{"compound": "TaVNb₂S₈", "system": "freestanding sheet, +1.2% biaxial strain in its plane", "method": "WC", "density of states within about 0.2 eV of the Fermi level [states/eV per atom]": 0.560, "largest spin moment on one atom [μB]": 1.236}
{"compound": "SbNbAs2F2", "space_group": "P-6m2", "method": "r²SCAN+rVV10", "density of states within about 0.2 eV of the Fermi level [states/eV per atom]": 0.262}
{"compound": "RuPtS₄", "space_group": "Cmmm", "system": "on the lattice of RuSnS4", "method": "DFT-PBEsol", "density of states within about 0.2 eV of the Fermi level [states/eV per atom]": 1.045}
{"compound": "TaNbAsP", "space_group": "Pmm2", "system": "+0.75% biaxial strain in the (001) plane", "method": "DFT-PBE", "remark": "doubtful", "density of states within about 0.2 eV of the Fermi level [states/eV per atom]": 0.101}
{"compound": "AgCuCoSn", "space_group": "F4̄3m", "system": "at 5 GPa", "method": "WC", "density of states within about 0.2 eV of the Fermi level [states/eV per atom]": 0.692, "mean Fermi velocity [10⁵ m/s]": 4.741, "spin polarisation near the Fermi level [%]": -17.61}
{"compound": "Co₂PF", "space_group": "R3̄m", "method": "DFT-PBEsol", "density of states within about 0.2 eV of the Fermi level [states/eV per atom]": 0.714, "mean Fermi velocity [10⁵ m/s]": 2.623}
{"compound": "RhCo", "space_group": "P6̄m2", "system": "+2% biaxial strain in the (0001) plane, other dimensions held", "method": "MS2", "density of states within about 0.2 eV of the Fermi level [states/eV per atom]": 0.945, "mean Fermi velocity [10⁵ m/s]": 3.832, "spin polarisation near the Fermi level [%]": -45.08, "largest spin moment on one atom [μB]": 2.137}
{"compound": "In₂GaAs₂Sb", "space_group": "P3̄m1", "system": "-2.4% biaxial strain in the (0001) plane", "method": "WC", "remark": "doubtful", "density of states within about 0.2 eV of the Fermi level [states/eV per atom]": 0.458}
{"compound": "Cu", "space_group": "Fm-3m", "method": "DFT (LDA)", "density of states within about 0.2 eV of the Fermi level [states/eV per atom]": 0.287, "mean Fermi velocity [10⁵ m/s]": 11.18, "shear modulus (Hill average) [GPa]": 63.82, "Young's modulus (Hill average) [GPa]": 172.1, "elastic constant C11 [GPa]": 232.9, "elastic constant C12 [GPa]": 167.6, "measured": "shear modulus = 48.3 GPa (293 K, isotropic aggregate), Young's modulus = 117 GPa (bulk material), C11 = 168.4 GPa (single crystal, 300 K, adiabatic), C12 = 122 GPa"}
{"compound": "GaSb", "space_group": "P63/mmc", "method": "PW91", "density of states within about 0.2 eV of the Fermi level [states/eV per atom]": 0.571, "mean Fermi velocity [10⁵ m/s]": 9.532}
{"compound": "Ti₂CS₂", "space_group": "I4/mmm", "system": "on the lattice of Hf2CS2", "method": "DFT-PBE", "remark": "doubtful", "density of states within about 0.2 eV of the Fermi level [states/eV per atom]": 0.377}
{"compound": "W₅Co", "space_group": "Cmmm", "method": "WC", "density of states within about 0.2 eV of the Fermi level [states/eV per atom]": 0.896, "spin polarisation near the Fermi level [%]": -18.17, "largest spin moment on one atom [μB]": 1.276}
{"compound": "Hf₂Ag", "space_group": "I4/mmm", "method": "DFT-PBEsol", "density of states within about 0.2 eV of the Fermi level [states/eV per atom]": 0.416, "mean Fermi velocity [10⁵ m/s]": 4.700}
{"compound": "CrTe₂", "system": "freestanding sheet, +1.6% uniaxial strain along a shortest lattice vector", "method": "DFT-PBE", "density of states within about 0.2 eV of the Fermi level [states/eV per atom]": 0.587, "spin polarisation near the Fermi level [%]": 67.46, "largest spin moment on one atom [μB]": 2.699}
{"compound": "PdCoO₂ delafossite", "method": "vdW-DF", "remark": "doubtful", "density of states within about 0.2 eV of the Fermi level [states/eV per atom]": 0.244}
{"compound": "CoCu", "space_group": "P6̄m2", "system": "-0.8% biaxial strain in the (10-10) plane", "method": "vdW-DF", "density of states within about 0.2 eV of the Fermi level [states/eV per atom]": 1.002, "mean Fermi velocity [10⁵ m/s]": 3.204, "spin polarisation near the Fermi level [%]": -66.91, "largest spin moment on one atom [μB]": 1.573}